Calculated properties

When zinc-blende AlP is calculated with full matrix elements in PBEsol, on HSE06's bands, the electron mobility from full matrix elements is 600 cm²/(V s).

When HgMnO3 [R-3c] is calculated with DFT-r2SCAN, the shear modulus is 94 GPa and the Young's modulus is 244 GPa.

We ran r²SCAN+D4 on ordered MgHfTe2I0.5Br1.5 [P3m1] and found that its energy of formation is -1.28 eV per atom.

We ran r²SCAN+rVV10 on the (110) surface of Cs4Cd2GeSiTe8 [P-42m] and found that its surface energy is 0.26 J/m².

We ran DFT-r2SCAN on TaNb5InSn [Pmm2] and found that its shear modulus is 31 GPa and its Young's modulus is 88 GPa.

When Ba3Bi4 [Fdd2] (temperature: 300, bands: hse06, carriers: holes, doping: 19) is calculated with AMSET without the carriers' screening of phonons (r²SCAN's bands fitted to HSE06's, with spin-orbit coupling), the Seebeck coefficient with 10¹⁹ holes per cm³ at 300 K by AMSET is 344 μV/K, the peak power factor with holes at 300 K by AMSET is 14.9 μW/(cm K²), the peak power factor with holes at 300 K by AMSET along the best axis is 26.9 μW/(cm K²), the ratio of the best axis's peak power factor with holes at 300 K by AMSET to the worst axis's at that doping is 16.5 and the peak figure of merit with holes at 300 K for an assumed lattice is 0.34.

When ordered InAs0.875P0.125 [F-43m] is calculated with r²SCAN+rVV10, the net moment is 0.00 μB per atom.

We ran DFT-r2SCAN on Na5(CN2)2(N3) [I4/mmm] and found that its shear modulus is 25 GPa and its Young's modulus is 64 GPa.

We ran DFT-r2SCAN on CaB2O4(I) (temperature: 300) and found that its lattice thermal conductivity in its best direction at 300 K by the Boltzmann equation in r2SCAN is 8.22 W/(m K), its mean lattice thermal conductivity with one isotope of each element at 300 K by the Boltzmann equation in r2SCAN is 4.56 W/(m K), its share of the heat-carrying phonons' scattering that is by four-phonon collisions at 300 K by the Boltzmann equation in r2SCAN is 19.1 %, its free path beyond which half of the heat is carried at 300 K by the Boltzmann equation in r2SCAN is 5.1 nm, its lattice thermal conductivity along a at 300 K by the Boltzmann equation in r2SCAN is 2.53 W/(m K) and its lattice thermal conductivity along b at 300 K by the Boltzmann equation in r2SCAN is 8.22 W/(m K).

We ran DFT-r2SCAN on CaAl2Si2O8 [P-3c1] and found that its lattice thermal conductivity in r2SCAN at 300 K in the best direction is 10.99 W/(m K).

When BF3 [Cmc21] is calculated with r²SCAN+rVV10, the density is 2.33 g/cm³ and the cohesive energy is 5.21 eV/atom. As measured, BF3 (phase not stated) has a density of 1.87 g/cm³ (143 K, solid, relative density).

We ran DFT-r2SCAN on B2AsP [I-42d] (temperature: 300) and found that its lattice thermal conductivity along c at 300 K by the Boltzmann equation in r2SCAN is 258.02 W/(m K).

We ran DFT-r2SCAN on the Li2Ni3Co3TiO9 (10-10) surface [P31m] and found that its surface energy is 1.42 J/m².

When Ge3Te2Cl6 [P-3] (substrate: Si(111)) is calculated with r²SCAN+rVV10, the strain at the best simple match to Si(111) is 1.3 %, the strain at the best match to Si(111) that keeps its symmetry is 1.3 %, the strain at the best simple match to Si(111) that keeps its symmetry is 1.3 % and the smallest cell that fits Si(111) within 2% is 38 Å².

We ran DFT (LDA) on Ac2AsI2 [R-3m] and found that its energy of formation is -1.51 eV per atom.

We ran DFT-r2SCAN on V2O [P42/mnm] (spin-unpolarized) and found that its density is 6.12 g/cm³, its cohesive energy is 5.40 eV/atom and its states at Fermi level is 0.549 per eV per atom.

We ran r²SCAN+rVV10 on RaSnS3 [P63/mmc] and found that its density is 5.55 g/cm³ and its cohesive energy is 4.15 eV/atom.

When the Zr6Ti2Re (111) surface [C2/m] is calculated with DFT-r2SCAN, the work function is 3.13 eV.

When LaGa3O6 [C2/c] (wavelength: 213, thickness: 1200, diameter: 40, bias: 3, gap: HSE06, bands: semilocal, electron mobility: 122) is calculated with AMSET (on r²SCAN's bands) (remark: with an input set by hand), the mobility of holes in the photodiode is 2.4 cm²/(V s).

We ran DFT-r2SCAN on ZnGaON [Pmc21] and found that its volume is 11.7 Å³ per atom.

We ran DFT-r2SCAN on Re9Ir [Amm2] and found that its density is 21.23 g/cm³, its energy above competing phases is 12 meV/atom, its cohesive energy is 7.58 eV/atom and its states at Fermi level is 0.73 per eV per atom.

When YBiTeO6 [P212121] (temperature: 300) is calculated with Boltzmann equation in r²SCAN, the mean lattice thermal conductivity in r2SCAN at 300 K is 1.7 W/(m K), the lattice thermal conductivity in its worst direction at 300 K by the Boltzmann equation in r2SCAN is 1.28 W/(m K), the ratio of the best direction's lattice thermal conductivity to the worst's at 300 K by the Boltzmann equation in r2SCAN is 1.59, the mean width of the phonons, as a share of their frequency, in r2SCAN at 300 K is 2.6 % and the share of the lattice thermal conductivity that is tunnelling between modes at 300 K by the Boltzmann equation in r2SCAN is 21.54 %.

When the (141) surface of Th3SnO8 [Pca21] is calculated with DFT-r2SCAN, the surface energy is 1.06 J/m².

When MnP-type IrSi [Pnma] is calculated with DFT-r2SCAN, the density is 12.95 g/cm³, the cohesive energy is 6.63 eV/atom and the states at Fermi level is 0.349 per eV per atom. Experiment gives IrSi (Pnma) a density of 13.1 g/cm³.

When the Ni2CrWO8 (201) surface [Pmma] is calculated with DFT-r2SCAN (remark: may be polar), the surface energy is 0.74 J/m².

When Mn3FeTe4 [P-3m1] (double counting: fixed, bands: r2scan, kelvin: 600, wavelength: 5000) is calculated with r²SCAN+DMFT at 600 K with no U on the anions and a fixed double counting, the paramagnet's gap in DMFT's optics is 0.0 eV, the reflectance at 5000 nm by DMFT is 74 %, the absorption coefficient at 5000 nm by DMFT is 16.4 per μm, the weight of the conductivity under 0.5 eV by DMFT, as a share of the bands' is 59 %, the solar absorptance of a flat surface by DMFT is 54 % and the daylight transmittance of a metal's 10 nm film by DMFT is 42 %.

When TiFe [Pm-3m] is calculated with DFT-r2SCAN, the volume is 12.7 Å³ per atom. Experiment gives it a volume of 13.18 Å³/atom (diffraction).

We ran DFT-r2SCAN on the ordered Mg0.5Zn0.5Al2S4 (310) surface [F-43m] and found that its surface energy is 0.68 J/m².

We ran r²SCAN+rVV10 on the Ag2Hg2InAsSe6 (100) surface [Cm] and found that its surface energy is 0.35 J/m².

We ran r²SCAN+rVV10 on KBeAlAs2 [I-4m2] (temperature: 300) and found that its lattice thermal conductivity in its best direction at 300 K by the Boltzmann equation in r2SCAN is 5.39 W/(m K), its mean lattice thermal conductivity with one isotope of each element at 300 K by the Boltzmann equation in r2SCAN is 4.09 W/(m K), its share of the heat-carrying phonons' scattering that is by four-phonon collisions at 300 K by the Boltzmann equation in r2SCAN is 14.5 %, its free path beyond which half of the heat is carried at 300 K by the Boltzmann equation in r2SCAN is 19.1 nm, its lattice thermal conductivity along a at 300 K by the Boltzmann equation in r2SCAN is 5.39 W/(m K) and its lattice thermal conductivity along b at 300 K by the Boltzmann equation in r2SCAN is 5.39 W/(m K).

We ran DFT-r2SCAN on the BiReO4 (110) surface [Cmcm] and found that its surface energy is 0.99 J/m².

We ran DFT-HSE06 on MgTi(BO3)2 [R-3] (temperature: 300, grain: 20) and found that its lattice thermal conductivity along c at 300 K by the Boltzmann equation in HSE06 is 8.52 W/(m K).